{"compound": "Hf2In2N", "space_group": "R-3m", "system": "at 12 GPa", "method": "PET-OMAD-S (machine-learned potential)", "volume [Å3/atom]": 16.7}
{"compound": "Ba3Sc4O9", "space_group": "R-3m, No. 166", "system": "on the lattice of Ba3Lu4O9", "method": "r2SCAN", "remark": "without LO-TO splitting", "top zone-centre optical mode [1/cm]": 619}
{"compound": "Pb4SnTe5", "space_group": "Immm", "method": "r2SCAN", "lattice parameter a [Å]": 4.597, "unit-cell edge length b [Å]": 6.503, "unit-cell parameter c [Å]": 23.00, "density [g cm⁻³]": 7.659, "average nearest-neighbor distance ⟨dNN⟩ [Å]": 3.236}
{"compound": "TiRuGe", "space_group": "P63/mmc, No. 194", "method": "r2SCAN+D3(BJ)+SOC", "remark": "doubtful", "N(E) within ~0.2 eV of EF [states/eV per atom]": 0.567}
{"compound": "K2AuH5", "space_group": "I4mm, No. 107", "method": "PET-OMat-S (machine-learned potential)", "remark": "without LO-TO splitting", "top zone-centre optical mode [1/cm]": 2002}
{"compound": "Li2RaPbSe4", "space_group": "I-42m, No. 121", "method": "r2SCAN+SOC", "enthalpy of formation [eV per atom]": -1.21}
{"compound": "calcium ferrate(VI) (CaFeO4)", "space_group": "I-4, No. 82", "system": "on the lattice of CaRuO4", "method": "PBEsol+DMFT", "calculated band gap [eV]": 0.60}
{"compound": "BaPdGa", "space_group": "P-6m2, No. 187", "method": "HISS", "volume [Å3/atom]": 27.6}
{"compound": "Nb3Se2Te4", "space_group": "P3m1", "method": "LDA", "enthalpy of formation [eV per atom]": -0.57}
{"compound": "Ga2CrN3", "space_group": "C2/m", "method": "PBEsol", "average Ga-site bond length (6 nearest neighbors) [Å]": 2.096}
{"compound": "CuAgGa2Br8", "space_group": "C2, No. 5", "method": "PBEsol+D3(BJ)", "remark": "doubtful", "hole eff. mass (directional harmonic avg.) [m_0]": 2.033}
{"compound": "SrZnO2", "space_group": "R-3m", "system": "+2% biaxial strain in the (10-10) plane, other dimensions held", "method": "r2SCAN+D4", "remark": "without LO-TO splitting", "top zone-centre optical mode [1/cm]": 741}
{"compound": "Cs2SrMnI6", "space_group": "Fm-3m, No. 225", "method": "PBEsol", "magnetic moment per atom [μB/atom]": 0.50}
{"compound": "In2Al5As4Bi3", "space_group": "R3m", "system": "+1.6% uniaxial strain along [1-100]", "method": "HISS", "calculated band gap [eV]": 0.00}
{"compound": "Cd4ZnSeTe4", "space_group": "I-4m2, No. 119", "system": "-1.5% biaxial strain in the (001) plane", "method": "PET-MAD-S 1.6 (machine-learned potential)", "strain energy Es [meV atom⁻¹]": 2.091, "average in-plane stress (tensile positive) [GPa]": -0.697}
{"compound": "In4S4TeSe", "space_group": "Imm2, No. 44", "method": "PBEsol", "mean electronic dielectric constant ε∞": 5.632, "polarization-averaged long-wavelength refractive index": 2.373}
{"compound": "Pt5Al", "space_group": "Cmmm", "method": "r2SCAN", "density [g cm⁻³]": 18.58, "average nearest-neighbor distance ⟨dNN⟩ [Å]": 2.713, "lattice parameter a [Å]": 3.901, "unit-cell edge length b [Å]": 11.71, "unit-cell parameter c [Å]": 3.923, "average Al-site bond length (12 nearest neighbors) [Å]": 2.739}
{"compound": "ZrPtGa", "space_group": "P63/mmc, No. 194", "system": "+1.5% uniaxial strain along [11-20]", "method": "PBEsol", "remark": "without LO-TO splitting", "top zone-centre optical mode [1/cm]": 263}
{"compound": "BaRuPb2O6", "space_group": "R-3", "method": "PBEsol", "magnetic moment per atom [μB/atom]": 0.16}
{"compound": "Au3Ag3Al2", "space_group": "P-62m, No. 189", "method": "PBEsol", "volume [Å3/atom]": 16.5}
{"compound": "AgAlSiSe4", "space_group": "I-4, No. 82", "system": "+2% uniaxial strain along [001]", "method": "r2SCAN", "volume [Å3/atom]": 24.8}
{"compound": "Zn8SeTe7", "space_group": "P-42m, No. 111", "method": "N12", "CBM effective mass [m_0]": 0.09}
{"compound": "triiron aluminide (Fe3Al)", "space_group": "Fm-3m, No. 225", "method": "MEAM (force field)", "volume [Å3/atom]": 11.9}
{"compound": "PbSe2", "space_group": "I4/mcm", "system": "at 0.5 GPa", "method": "r2SCAN", "remark": "doubtful: the k-mesh, or the interpolation on it, may be too coarse; without LO-TO splitting", "top zone-centre optical mode [1/cm]": 272}
{"compound": "CaSn2Te3", "space_group": "P-3m1, No. 164", "method": "r2SCAN+SOC", "hole eff. mass (directional harmonic avg.) [m_0]": 0.104}
{"compound": "3R-TaS2", "space_group": "R3m", "system": "+1% biaxial strain in the (0001) plane", "method": "rVV10", "remark": "without LO-TO splitting", "top zone-centre optical mode [1/cm]": 382, "experiment": "unstrained TaS2 (2H, P63/mmc): highest zone-centre phonon = 404 cm⁻¹ (single crystal, 300 K, Raman spectroscopy)"}
{"compound": "silica (SiO2)", "space_group": "R32, No. 155", "system": "at 20 GPa", "method": "M11", "calculated band gap [eV]": 11.71, "experiment": "SiO2 (amorphous, fused silica) at ambient pressure: band gap = 9.0 eV (298 K)"}
{"compound": "CuTiP2", "space_group": "P4/nmm, No. 129", "method": "LDA", "enthalpy of formation [eV per atom]": -0.71}
{"compound": "FrRbK2OBr2", "space_group": "I4mm, No. 107", "method": "PBEsol", "CBM effective mass [m_0]": 0.33}
{"compound": "CaSnSe2", "space_group": "P4/mmm", "method": "LDA", "remark": "without LO-TO splitting", "top zone-centre optical mode [1/cm]": 193}
{"compound": "ScAgCuIn", "space_group": "F-43m", "method": "SevenNet-l3i5 (machine-learned potential)", "lowest zone-center optical phonon frequency (negative if imaginary) [1/cm]": 102.3}
{"compound": "MgNi2Al", "space_group": "P4/mmm, No. 123", "method": "r2SCAN+rVV10", "volume [Å3/atom]": 12.6}